First-principles data

tetragonal PbO; HSE06; calculated minimum direct band gap 3.262 eV [experimental value: smallest direct gap 2.84 eV (300 K, optical absorption)]
YGaIn<sub>2</sub>N<sub>4</sub> [Amm2]; HSE06; calculated minimum direct band gap 1.394 eV
Nb<sub>2</sub>Pb<sub>3</sub>O<sub>8</sub> [R-3m], cell parameters taken from Ba<sub>3</sub>Nb<sub>2</sub>O<sub>8</sub>; PBEsol0; calculated minimum direct band gap 5.053 eV
YAgRb<sub>2</sub>F<sub>6</sub> [Fm-3m]; PBEsol; calculated minimum direct band gap 2.947 eV
Ca<sub>4</sub>N<sub>2</sub>BrI [R-3m]; HSE06; calculated minimum direct band gap 3.515 eV
Zr<sub>2</sub>HfS<sub>3</sub>Se<sub>3</sub> [R3], -1.5% strain along the [11-20] axis, no transverse cell relaxation; MS1; calculated minimum direct band gap 1.536 eV
Hg<sub>2</sub>MgSSe<sub>2</sub> [Cmc2<sub>1</sub>]; HSE06; calculated minimum direct band gap 1.296 eV; hole conductivity effective mass (directional harmonic mean) 0.311 m0
C<sub>2</sub>H<sub>6</sub>N<sub>10</sub>O<sub>2</sub> [P-1], under biaxial strain of +1% in the (001) plane; r2SCAN+D3(BJ); calculated minimum direct band gap 3.631 eV
PtK<sub>2</sub>C<sub>6</sub>N<sub>6</sub> [P-31m]; GW (G₀W₀@HSE06); calculated minimum direct band gap 9.759 eV
MgGeIn<sub>2</sub>Sb<sub>2</sub>O<sub>8</sub> [Cm]; BLYP; calculated minimum direct band gap 2.003 eV
PtSnTi<sub>2</sub>S<sub>8</sub> [P3m1], under biaxial strain of -1.6% in the (0001) plane; MN15; calculated minimum direct band gap 2.784 eV
Ar [Fm-3m], under 4 GPa pressure; GW (G₀W₀@HSE06); calculated minimum direct band gap 13.79 eV [experimental value: Ar (fcc, Fm-3m) at ambient pressure: band gap 14.2 eV]
Cr<sub>2</sub>GaNaO<sub>8</sub> [C2/m], biaxially strained by +3.6% in the (100) plane, cell otherwise fixed; r2SCAN0; calculated minimum direct band gap 4.566 eV
Sc<sub>3</sub>LaAs<sub>4</sub>Se<sub>4</sub> [Pm]; M08-SO; calculated minimum direct band gap 2.910 eV
Hf2S3Se [Pm]; revPBE0; calculated minimum direct band gap 2.467 eV
ordered RbTa$_{0.5}$Nb$_{0.5}$O$_3$ [#44], shear strain of +1.12% between the [010] and [100] directions; PBEsol; calculated minimum direct band gap 2.066 eV
Au<sub>2</sub>LuYBa<sub>2</sub>Te<sub>6</sub> [C2/m]; HISS+SOC; calculated minimum direct band gap 1.413 eV; hole conductivity effective mass (directional harmonic mean) 0.250 m0
Mg<sub>6</sub>S<sub>2</sub>SeTe<sub>3</sub> [P3m1]; HSE06; calculated minimum direct band gap 2.377 eV
Pb4H8N2S2 [C2/c], on the lattice of Sn4H8N2S2; HSE06; calculated minimum direct band gap 2.417 eV
C<sub>7</sub>H<sub>6</sub>N<sub>4</sub>S [P-1], under 1 GPa pressure; DD-RSH-CAM; calculated minimum direct band gap 4.164 eV
cubic NaBaTiBiO6 [F-43m, no. 216], -1% (001) biaxial strain; HSE06 (remark: doubtful: two programs disagree under PBEsol); calculated minimum direct band gap 2.497 eV
C<sub>2</sub>N<sub>2</sub>O [Cmce]; HSE06+D3; calculated minimum direct band gap 6.535 eV; optical transition energy (median) 10.66 eV
C<sub>4</sub>H<sub>9</sub>NO<sub>4</sub>Se [Pc], under 4.5 GPa pressure; HSE06+D3(BJ); calculated minimum direct band gap 4.951 eV; hole conductivity effective mass (directional harmonic mean) 1.368 m0
BiS2 [C2/m]; HSE06+D3; calculated minimum direct band gap 1.955 eV
ScBi<sub>3</sub>S<sub>3</sub>Te<sub>3</sub> [Pm]; HSE06; calculated minimum direct band gap 1.575 eV
Ga2TeS [R3m], -3% uniaxial strain along [1-100]; evGW0@r2SCAN; calculated minimum direct band gap 1.639 eV
CdHgMgS<sub>3</sub> [P3m1], cell parameters taken from MgHgZnS<sub>3</sub>; r2SCAN; calculated minimum direct band gap 1.189 eV
Ta<sub>2</sub>Sr<sub>2</sub>O<sub>7</sub> [C2/m], cell parameters taken from Sr<sub>2</sub>Bi<sub>2</sub>O<sub>7</sub>; SCAN+rVV10; calculated minimum direct band gap 4.589 eV [experimental value: unstrained Ta2Sr2O7 (Cmcm): band gap 4.6 eV (powder)]
LuGaO<sub>3</sub> [P2/m]; PBEsol; calculated minimum direct band gap 1.776 eV
TiBr2I2 [Cmmm]; HSEsol; calculated minimum direct band gap 1.097 eV
HgBa<sub>2</sub>As<sub>2</sub> [Cmc2<sub>1</sub>], under biaxial strain of -2.4% in the (001) plane; HSE06; calculated minimum direct band gap 0.636 eV
francium rubidium potassium chloride (FrRbK2Cl4) [P2/m, no. 10]; r2SCAN; calculated minimum direct band gap 5.293 eV